Q: What does GGA-PBEsol give for In6N5P [P3m1]?
A: The lattice constant a is 3.615 Å, the lattice constant c is 17.89 Å, the density is 6.476 g/cm³ and the mean distance to the nearest neighbour is 2.190 Å.

Q: What does GFN1-xTB (tight binding) give for monoclinic ordered Ga₀.₆₂₅Al₀.₃₇₅P₀.₅As₀.₅ [No. 8]?
A: The lowest optical phonon at the zone centre (negative if imaginary) is 54.37 cm⁻¹.

Task: estimate the revPBE+D3 result for monoclinic SnZnF₆ [No. 6].
Answer: electron effective mass 0.48 electron masses

Q: What does MACE-MPA-0 (machine-learned potential) give for rhombohedral NiFeSi₂O₆ [No. 148] (-1% biaxial strain in the (0001) plane)?
A: The volume is 11 Å³ per atom.

Task: estimate the BLYP result for tetragonal Pd₅CoFe₂ [No. 123].
Answer: density of states within about 0.2 eV of the Fermi level 0.681 states/eV per atom, spin polarisation near the Fermi level -59.87 % and largest spin moment on one atom 3.152 μB

Q: What does MACE-MPA-0 (machine-learned potential) give for monoclinic Bi₃Sb [No. 6]?
A: The shear modulus (Hill average) is 9.46 GPa, the Young's modulus (Hill average) is 25.80 GPa, the Poisson's ratio (Hill average) is 0.364, the longitudinal speed of sound in a polycrystal is 2.261 km/s, the transverse speed of sound in a polycrystal is 1.047 km/s and the elastic Debye temperature is 106.3 K.

Q: What does rev-vdW-DF2 give for monoclinic ordered ZrW₀.₅Mo₀.₅N₂ [No. 8] (remark: doubtful: the average over energy may be far from the value at the Fermi level itself, and can even change the other way)?
A: The density of states within about 0.2 eV of the Fermi level is 0.307 states/eV per atom.

Task: estimate the r²SCAN result for tetragonal Al₂InPAs₂ [No. 119] (at 1 GPa).
Answer: lattice constant a 4.044 Å, lattice constant c 17.18 Å, density 4.131 g/cm³, mean distance to the nearest neighbour 2.449 Å, shortest distance from As to its first shell of neighbours 2.443 Å and longest distance from As to its first shell of neighbours 2.594 Å

Q: What does PET-OMat-S (machine-learned potential) give for dhcp Pd (+3% biaxial strain in the (0001) plane, other dimensions held) (remark: without LO-TO splitting)?
A: The highest zone-center phonon is 186 cm⁻¹.

Q: What does PBE+D3(BJ) give for SnO2 [P6222]?
A: The volume is 23 Å³ per atom.
When SnO2 (P42/mnm) is measured, the volume is 11.92 Å³/atom (diffraction).

Q: What does PBE+D3(BJ) give for monoclinic GeSiN₂O [No. 8] (-0.5% biaxial strain in the (001) plane)?
A: The energy relative to the unstrained cell is 0.630 meV/atom and the mean in-plane stress, positive in tension is -1.300 GPa.

Q: What does GGA-PBEsol give for Ti3Mo3C2P4 [P-3m1]?
A: The formation energy is -0.7 eV per atom.

Task: estimate the PBE+U result for orthorhombic VFeRbF₆ [No. 74].
Answer: formation energy -3.0 eV per atom

Task: estimate the GGA-PBEsol result for tetragonal ordered Ga₀.₅Al₀.₅P₀.₂₅Sb₀.₇₅ [No. 115].
Answer: volume 27 Å³ per atom

Q: What does GGA-PBEsol give for trigonal ordered In₀.₅Ga₀.₅N [No. 156] (-1% uniaxial strain along [11-20])?
A: The energy relative to the unstrained cell is 0.853 meV/atom and the uniaxial stress, positive in tension is -1.974 GPa.

Task: estimate the GGA-PBEsol result for hcp Ru (at 6 GPa).
Answer: lattice constant a 2.677 Å, lattice constant c 4.221 Å, density 12.82 g/cm³, mean distance to the nearest neighbour 2.616 Å, shortest distance from Ru to its first shell of neighbours 2.616 Å and longest distance from Ru to its first shell of neighbours 2.677 Å
In the lab, Ru (hcp, P63/mmc) at ambient pressure shows a = 2.7, c = 4.27 Å (293 K) and a density of 12.41 g/cm³ (298 K).